Simulation summary

WMoIr2Co4 (Amm2)
functional: r²SCAN
D_calc: 14.75 g/cc
average nearest-neighbour interatomic distance: 2.568 angstrom
lattice parameter a: 4.218 angstrom
unit-cell parameter b: 5.288 angstrom
cell length c: 9.086 angstrom
mean W-site bond distance (CN = 12): 2.619 angstrom

BaSrHgSi (F-43m)
functional: r²SCAN
theoretical band gap: 0.17 eV

TiSiO4 (No. 65)
functional: AM05
softest optical mode frequency at q = 0 (negative if unstable): 76.88 cm^-1

high tridymite (SiO2), +2.25% shear strain between [11-20] and [0001]
functional: B1WC
theoretical band gap: 7.20 eV
measured: unstrained SiO2 (α-quartz, P3121): band gap 8.9 eV

BAl4N2P3 (I-4m2)
functional: PBEsol
formation energy from the elements: -0.65 eV/atom

intermetallic Ni7Cu2 (No. 189)
functional: r²SCAN
theoretical band gap: 0.00 eV

LiZrRhSi (lithium zirconium rhodium silicide) (No. 216)
functional: WC
m_h* (harmonic average over directions): 0.948 m0
G_H: 74.15 GPa
polycrystalline Young's modulus (Hill): 191.6 GPa
elastic modulus C11: 218.8 GPa
elastic modulus C12: 121.0 GPa

Pb2H4O2SSe (Pc)
functional: DSH
theoretical band gap: 2.13 eV

LaAuO3 (lanthanum gold oxide) (No. 40)
functional: TM
volume: 15.0 A^3/atom
measured: LaAuO3 (Pbcm): volume 15.02 Å³/atom (diffraction)

monoclinic Y2O3 (No. 12), at 5 GPa
functional: PBEsol
theoretical E_g^dir: 4.233 eV
measured: Y2O3 (Ia-3) at ambient pressure: band gap 5.7 eV

CdSn5O6 (cadmium tin oxide), 2D sheet
functional: LDA
remark: doubtful
CBM depth below vacuum: 3.06 eV

Pd5Al3 (Cmmm)
functional: r²SCAN
volume: 14.3 A^3/atom

CrPt5P (chromium platinum phosphide) (No. 123), spins alternating (001) planes
functional: LDA
net spin moment: 0.00 μB per atom

FeVO4 (iron vanadium oxide) (No. 12)
functional: PBEsol
remark: not the ground state; doubtful
K_0: 126 GPa
measured: FeVO4 (P2/c): bulk modulus 174 GPa (high-pressure powder XRD)

Co2PtPdNi4 (Pmm2)
functional: r²SCAN
volume: 11.9 A^3/atom

InPS2 (No. 166)
functional: r²SCAN+D3(BJ)
near-Fermi-level density of states (DOS, window half-width ≈ 0.2 eV): 0.232 states/eV per atom
Fermi-surface average of v_F: 6.748 10⁵ m/s